Simulation summary

- cubic AlAgPdHf in No. 216, at a pressure of 5 GPa: SevenNet-0 (machine-learned potential) volume 16.7 Å³ per atom
- Mo4CoP in I422: PET-OMat-S (machine-learned potential) elastic constant C44 110.0 GPa, Poisson's ratio (Hill average) 0.332, longitudinal speed of sound in a polycrystal 6.308 km/s, transverse speed of sound in a polycrystal 3.164 km/s, elastic Debye temperature 438.1 K
- cubic Cd3ZnTe4 in No. 215: PET-OMat-S+D3(BJ) (machine-learned potential) mean lattice thermal conductivity at 300 K 3.884 W/(m K), mean lattice thermal conductivity at 300 K with a single isotope of each element 3.951 W/(m K)
- cubic WV4Zr in No. 216, at a pressure of 3 GPa: r²SCAN density of states within about 0.2 eV of the Fermi level 1.421 states/eV per atom
- tetragonal Al2Se5 in No. 87: LDA elastic constant C44 21.55 GPa, highest zone-centre vibration of the computed cell 404.8 cm⁻¹, Poisson's ratio (Hill average) 0.170, longitudinal speed of sound in a polycrystal 3.733 km/s, transverse speed of sound in a polycrystal 2.355 km/s, elastic Debye temperature 270.4 K
- rhombohedral Ge3Si11 in No. 160, +0.8% uniaxial strain parallel to [1-100]: HSE06 mean transverse strain -0.157 %
- tetragonal Al2CuMo in No. 123: PBEsol elastic constant C12 135.4 GPa, elastic constant C13 130.0 GPa, elastic constant C33 231.4 GPa, elastic constant C44 113.6 GPa, largest spin moment on one atom 0.206 μB, Drude plasma energy (mean over directions) 4.807 eV
- hexagonal ScFrTe2 in No. 194: r²SCAN lowest optical phonon at the zone centre (negative if imaginary) 30.31 cm⁻¹
- trigonal TlCdCsCl6 in No. 149, ε_biax = +1.5% in the (0001) plane: MACE-MPA-0 (machine-learned potential) volume 37.6 Å³ per atom
- tetragonal MoNbV2 in No. 123, cell parameters taken from V2NbFe: r²SCAN mean distance to the nearest neighbour 2.631 Å, mean distance from the Mo site to its 8 nearest neighbours 2.613 Å
- PbZn3S2Te2 in R3m: PET-OMat-S (machine-learned potential) lowest optical phonon at the zone centre (negative if imaginary) 10.32 cm⁻¹
- BaCaAg2P2 in P-3m1: PBEsol bulk modulus 65 GPa
- 4H-SiC in No. 186: evGW0@r²SCAN computed band gap 3.31 eV [experimental value: band gap 3.23 eV (4H, approximate)]
- monoclinic Ni2FeTe4 in No. 12: SevenNet-0 (machine-learned potential) volume 20.2 Å³ per atom
- tetragonal Co2PtNi5 in No. 139: LDA (VWN) net magnetic moment 0.88 μB per atom
- orthorhombic GeSiC in No. 44, -1.5% uniaxial strain parallel to [100]: PBEsol lowest optical phonon at the zone centre (negative if imaginary) 118.1 cm⁻¹
- orthorhombic Sn3HgTe3Se in No. 38: r²SCAN (remark: without LO-TO splitting) highest zone-center phonon frequency 144 cm⁻¹
- tetragonal ZnBAlS4 in No. 82: PET-OMAD-S (machine-learned potential) elastic constant C44 48.71 GPa, Poisson's ratio (Hill average) 0.290, longitudinal speed of sound in a polycrystal 5.934 km/s, transverse speed of sound in a polycrystal 3.229 km/s, elastic Debye temperature 406.4 K
- rhombohedral Lu2AsBi in No. 166, ε_biax = +2.4% in the (0001) plane: r²SCAN+SOC volume 26.7 Å³ per atom
- tetragonal Cd4CsP2As in No. 123, cell parameters taken from CsMg4P2As: PBEsol (remark: without LO-TO splitting) highest zone-center phonon frequency 260 cm⁻¹
- tetragonal SnCdPb2Te4 in No. 99, biaxially strained by -2.4% in the (110) plane, cell otherwise fixed: HSE06 computed band gap 0.00 eV
- Ag2Te in P212121: r²SCAN density 8.159 g/cm³, mean distance to the nearest neighbour 2.808 Å, lattice constant a 4.533 Å, lattice constant b 7.561 Å, lattice constant c 8.155 Å, mean distance from the Te site to its 7 nearest neighbours 2.969 Å [experimental value: Ag2Te (α, monoclinic, P21/c): density 8.41 g/cm³]
- trigonal PtTi2S4Se2 in No. 156: HSE06+D3(BJ) elastic constant C44 24.14 GPa, Poisson's ratio (Hill average) 0.220
- orthorhombic HgI2 in No. 36, at a pressure of 1 GPa: HSE06+D3 lattice constant a 4.527 Å, lattice constant b 7.497 Å, lattice constant c 13.55 Å, density 6.562 g/cm³, mean distance to the nearest neighbour 2.644 Å, shortest distance from I to its first shell of neighbours 2.644 Å [experimental value: HgI2 (Cmc21): a = 4.734, b = 7.408, c = 13.943 Å (diffraction, on the paper's own axes); HgI2 (β (yellow, orthorhombic), Cmc21) at ambient pressure: density 6.094 g/cm³]
- L21 AlRh2Mn: OFR2 density of states within about 0.2 eV of the Fermi level 0.586 states/eV per atom, mean Fermi velocity 2.208 10⁵ m/s, spin polarisation near the Fermi level 82.00 %, largest spin moment on one atom 3.470 μB
- rhombohedral Al3GaN4 in No. 160: RS-DDH computed band gap 4.73 eV [experimental value: Al0.75Ga0.25N (alloy, wurtzite, P63mc): band gap 5.25 eV (film, 300 K, deep-UV photoluminescence)]
- orthorhombic SnAgSc in No. 38: PET-OMat-S (machine-learned potential) volume 21.3 Å³ per atom [experimental value: SnAgSc (P-62m): volume 20.94 Å³/atom (293 K, diffraction)]
- orthorhombic Ti2ScN2 in No. 71: MACE-MPA-0 (machine-learned potential) bulk modulus 153 GPa
- Zr2PbGeS6Se2 in Cm, +1% biaxial strain in the (100) plane: HSE06+D3(BJ) computed smallest direct gap 1.364 eV
- orthorhombic TlRb2I3 in No. 71, ε_biax = -1.5% in the (001) plane: LDA (remark: without LO-TO splitting) highest zone-center phonon frequency 113 cm⁻¹
- CaTiV2O8 in I-4m2: PET-MAD-S 1.6 (machine-learned potential) lowest optical phonon at the zone centre (negative if imaginary) 75.19 cm⁻¹
- orthorhombic PtPdEu2Ge6 in No. 38: PBEsol density of states within about 0.4 eV of the Fermi level 1.203 states/eV per atom, spin polarisation near the Fermi level 73.94 %, largest spin moment on one atom 6.759 μB